We ran r²SCAN+rVV10 on NbO2(ClO2) (Cc) and found that its cell volume per atom is 14.7 Å³/atom.

When Li₅ZnAlSn (R3m) is calculated with DFT-r2SCAN, the ω_p,mid/ω_p,max (principal values) is 1.

When CaIrGe2 (Immm) is calculated with DFT-r2SCAN, the crystal density is 8.11 g/cm³, the formation energy ΔE_cp relative to the most competing phases is 23 meV/atom, the cohesive energy is 4.89 eV/atom and the DOS at the Fermi level is 0.52 per eV per atom.

When BaRh₂Al₉ (P6/mmm) is calculated with DFT-r2SCAN, the cell volume per atom is 19.1 Å³/atom.

We ran DFT-r2SCAN on Ge₄Ir₂S₅ (Cmc2₁) and found that its enthalpy of formation is -0.50 eV/atom.

When ZrOS (zirconium oxysulfide) (P2₁3) is calculated with DFT-HSE06, the computed energy band gap is 3.54 eV.

We ran r²SCAN+rVV10 on Tl2IBr (P63/mmc) and found that its cell volume per atom is 39.0 Å³/atom.

When GeOs₂AsS₂ (Cm) is calculated with DFT-r2SCAN, the net spin moment is 0.00 μB per atom.

When IrSbAs (P2₁/c) is calculated with r²SCAN, from the elastic constants, the polycrystalline P-wave velocity V_P is 5.09 km s⁻¹, the v_t (polycrystal) is 3.00 km s⁻¹ and the θ_D from the elastic constants C_ij is 363 K.

When LiTl₂VO₄ (Cmc2₁) is calculated with DFT-HSE06, the computed energy band gap is 4.20 eV.

We ran DFT-r2SCAN on ThCo3B (R-3m) and found that its net spin moment is 0.00 μB per atom.

We ran DFT-r2SCAN on Ca2CdAs2 (Cmc21) and found that its high-frequency dielectric constant is 9.19, its lowest zone-center optical phonon frequency is 71 cm-1, its highest Γ-point phonon frequency including LO–TO splitting is 248 cm-1 and its mean infrared-active phonon frequency is 138 cm-1.

When ThRh2Ge2 (I4/mmm) is calculated with linear response in PBEsol, the λ is 0.39.

When Heusler YAu2In (Fm-3m) is calculated with DFT-r2SCAN, the solar absorptance α_s (flat surface) is 28 %, the LSPR quality factor −ε′/ε″ (λ = 633 nm) is 1.61, the reflectance R at λ = 633 nm is 80 % and the visible light transmittance of a film 10 nm thick is 38 %.

We ran r²SCAN+rVV10 on CsBePO₄ (cesium beryllium phosphate) (Pnma) and found that its cell volume per atom is 13.9 Å³/atom. Experimentally, it has a volume of 14.15 Å³/atom (diffraction).

We ran r²SCAN+rVV10 on RbAuTe (Pmma) and found that its lowest zone-center optical phonon frequency is 40 cm-1 and its highest Γ-point phonon frequency including LO–TO splitting is 207 cm-1.